Formula; Symmetry; System; observed; Theory; Remark; Longitudinal speed of sound in a polycrystal [km/s]; Transverse speed of sound in a polycrystal [km/s]; Elastic Debye temperature [K]
tetragonal Sc5Co4Ge; P4/mmm, tetragonal; -; -; DFT-r2SCAN; -; 5.694; 3.310; 431.8
cubic Ir7Sb; Fm-3m, cubic; -; -; GFN1-xTB (tight binding); -; 4.265; 2.468; 337.1
trigonal K2LiCrH6; P-3m1, trigonal; -; -; DFT-PBEsol; -; 4.174; 2.388; 330.3
tetragonal NbCr4Al3; P4/mmm, tetragonal; -; -; DFT-r2SCAN; -; 6.891; 4.181; 565.2
cubic Sc2Ti2O7; Fd-3m, cubic; -; -; rigid-ion Morse (force field); -; 8.460; 4.431; 661.7
cubic K2TaBr6; Fm-3m, cubic; -; -; PET-MAD-S 1.6 (machine-learned potential); -; 2.410; 1.317; 138.1
tetragonal Pd2AgCu3; I4/mmm, tetragonal; 67% unlike-species pairs, I4/mmm ordering; -; DFT-PBEsol; -; 4.641; 2.060; 292.2
MnAg5; Cmmm; -; -; DFT-r2SCAN; -; 3.882; 1.849; 240.5
tetragonal CaVMnP2; I-4m2, tetragonal; -; -; DFT-r2SCAN; doubtful; 4.991; 2.728; 347.7
cubic NbNi4Co; F-43m, cubic; -; -; PET-OMat-S (machine-learned potential); -; 6.221; 3.375; 489.9
cubic Si3Sb4; P-43m, cubic; -; -; PET-OMat-S (machine-learned potential); -; 3.987; 2.243; 242.8
MnRuRhGe; F-43m; -; -; MACE-MPA-0 (machine-learned potential); -; 5.920; 2.940; 408.8
orthorhombic InAl3SbAs3; Pmm2, orthorhombic; -; -; BEEF-vdW; -; 4.866; 2.786; 307.8
cubic Ti3Al; Pm-3n, cubic; -; Ti3Al (P63/mmc): Debye temperature = 495 K (polycrystal, calorimetric, specific heat); DFT-HSE06; -; 6.628; 3.487; 454.8
cubic NbIrCu4; F-43m, cubic; -; -; PET-OMat-S (machine-learned potential); -; 5.123; 2.698; 382.3
Fe3AlSn2; P6/mmm; -; -; DFT-PBEsol; -; 5.516; 3.059; 400.6